Computed values

- Sn₃Si₃N₈ [P-6, No. 174], neutral nitrogen vacancy (V_N) (next to 3 Sn), simulation box of 28 atoms: r2SCAN (remark: doubtful) total spin magnetic moment of the cell 0.999 μ_B, maximum atom-resolved spin moment 0.124 μ_B
- tantalum pentoxide [Pbam, No. 55]: r2SCAN lattice parameter a 5.633 Å, length of lattice vector b 12.04 Å, length of lattice vector c 3.569 Å, ρ 6.063 g/cm^3, avg. NN distance r_NN 1.863 Å, mean nearest-neighbour (NN) distance of tantalum for a coordination number of 5 1.927 Å; vs measured: Ta2O5 (α, tetragonal): density 8.53 g/cm³ (X-ray)
- WZ aluminum arsenide, (10-10) slab, slab thickness = 7.0 Å: HSE06@PBE conduction band minimum below the vacuum level 3.46 eV; vs measured: AlAs (F-43m): electron affinity 3.5 eV (300 K)
- bismuth sulfide [R-3m, No. 166], two-dimensional structure, N = 3 layers: LDA ionization potential (IP) 6.31 eV
- Ta2W [P4/mmm], neutral W-on-Ta antisite (next to 8 Ta), 24-atom cell, W-rich: MACE-MPA-0 (machine-learned potential) formation enthalpy -0.28 eV
- ZnTlGaO₄ [R3m, No. 160]: PBE+D3(BJ) directionally averaged hole effective mass (harmonic mean) 0.617 mₑ
- WTiSe₂Te₂ [P-6m2, No. 187], neutral antisite tungsten on the titanium sublattice (W_Ti), vs. pure elements, 24 atoms/cell: LDA (remark: doubtful: it includes the strain energy of another functional's geometry) formation enthalpy 1.97 eV
- BaSrHf₂O₆ [Cmmm, No. 65]: PBEsol+U transverse elastic wave velocity in the polycrystal 3.535 km/s, Debye temperature from elastic wave velocities 484.2 K
- WMoSe₄ [C2/m, No. 12], two-dimensional structure, N = 3 layers: rev-vdW-DF2 computed minimum vertical band gap 1.330 eV; vs measured: bulk WMoSe4 (alloy, P63/mmc): smallest direct gap 1.6 eV (80 K, reflectance)
- CoCu [R-3m, No. 166]: PBEsol net spin moment 0.78 μB/atom
- CuAl2-type chromium diantimonide, (101) slab, slab thickness = 4.2 Å: MACE-MPA-0 (machine-learned potential) surface energy 0.44 J/m²
- Re₃MoTe₈ [Pm, No. 6]: PBE+D3(BJ) computed band-gap energy 0.00 eV
- ScAgP₂S₆ [P-31c, No. 163], two-dimensional structure, N = 2 layers: LDA (remark: doubtful) directionally averaged hole effective mass (harmonic mean) 2.301 mₑ
- Ga₃PAs₂ [P3m1, No. 156], (11-20) slab, slab thickness = 5.9 Å: PBE0@PBE conduction band minimum below the vacuum level 4.34 eV
- Al₂PAs [R3m, No. 160], (11-20) slab, slab thickness = 9.9 Å: LDA conduction band minimum below the vacuum level 4.89 eV
- Ga₃Al₂P₃As₂ [Imm2, No. 44], (100) slab, slab thickness = 7.8 Å: PBE ionization potential (IP) 5.16 eV
- B33 HfNi [Cmcm, No. 63]: PBEsol mean atomic volume 15.6 Å3/atom
- WMo₃Se₈ [Pmm2, No. 25], neutral selenium vacancy (V_Se) (site 2 of 4), simulation box of 24 atoms: LDA computed energy gap between occupied and unoccupied states 0.196 eV
- GeBi2Te4 [R3m]: rVV10 lattice parameter a 4.422 Å, length of lattice vector c 42.29 Å
- TiNb₅C₃N₃ [Cm, No. 8], substitutional oxygen impurity at the carbon site (O_C) (site 2 of 3), x_O = 16.7%: r2SCAN average DOS within approximately ±0.4 eV of the Fermi level 0.341 states/eV per atom
- InGaAl₂Sb₄ [R3m, No. 160], (11-20) slab, slab thickness = 11.0 Å: PBE ionization potential (IP) 4.67 eV
- Cu₂InAlO₄ [R-3m, No. 166], neutral oxygen vacancy (V_O) (next to 1 Cu), simulation box of 32 atoms: PBEsol maximum host-atom displacement 0.236 Å
- Ti₄NiPt₃Si₄ [P-43m, No. 215]: PBEsol (remark: doubtful: it includes the strain energy of another functional's geometry) ΔH_f -0.92 eV per atom
- SnGe [F-43m, No. 216]: PET-OMAD-S (machine-learned potential) mean atomic volume 28.5 Å3/atom